Simulation summary

formula & symmetry & case & theory & remark & result & measured \\
\hline
Nb2VW & Fm-3m & - & LDA & - & atomic volume 16 Å³/atom & - \\
orthorhombic RuV5 & Cmmm & +0.75% equibiaxial strain in (100) & PET-OMAD-S (machine-learned potential) & - & atomic volume 13 Å³/atom & - \\
tetragonal Ba2OTe & P4/nmm & - & HSE06 & - & calculated VBM–CBM gap 2.7 eV & optical gap = 3.0 eV (approximate value) \\
tetragonal FeSb2 & I4/mcm & - & HISS & - & calculated VBM–CBM gap 0.0 eV & FeSb2 (Pnnm): band gap = 0.03 eV (single crystal, thermally activated resistivity) \\
Zn2Sn2GeO8 & C2 & - & r2SCAN & - & atomic volume 12 Å³/atom & - \\
cubic Al2NiMo & Fm-3m & +1% equibiaxial strain in (001) & MACE-MPA-0 (machine-learned potential) & without LO-TO splitting & highest phonon wavenumber at q = 0 (without LO–TO splitting) 326 cm-1 & - \\
tetragonal PtMo2Ti3 & P4/mmm & under 4 GPa pressure & PBEsol & - & atomic volume 15 Å³/atom & - \\
orthorhombic SnPb4Te5 & Immm & - & PET-OMat-S (machine-learned potential) & - & enthalpy of formation -0.4 eV per atom & - \\
rhombohedral Sn3In3SrBa2H3 & R3 & - & r2SCAN & - & enthalpy of formation -0.6 eV per atom & - \\
cubic MoNb3 & Fm-3m & - & SOGGA & - & DOS near EF (about ±0.2 eV) 1.043 states/eV per atom; mean carrier speed at the Fermi energy 5.953 10⁵ m/s; unscreened plasma energy averaged over polarisation directions 8.805 eV; mean ρ0 × λ over crystal directions 4.818 10⁻¹⁶ Ω m² & - \\
trigonal Zn2CaAs2 & P-3m1 & -1% equibiaxial strain in (0001) & PET-OMAD-S (machine-learned potential) & - & energy difference ΔE with respect to the unstrained lattice 1.824 meV atom⁻¹; average in-plane normal stress (+ tensile, − compressive) -1.450 GPa & - \\
orthorhombic AgAuBa2As2 & Amm2 & - & r2SCAN & - & atomic volume 28 Å³/atom & - \\